DFT results

MACE-MPA-0 (machine-learned potential) run on Al2O3 (P2_1/c) finished: mean atomic volume = 10 Å3/atom [measured: Al2O3 (R-3c): volume = 8.47 Å³/atom (300 K, diffraction)]
r2SCAN-L run on Mg3IrZn8 (Cm), neutral Zn vacancy (site 2 of 4), supercell size: 36 atoms finished: near-Fermi-level density of states (DOS, window half-width ≈ 0.4 eV) = 0.221 states/eV per atom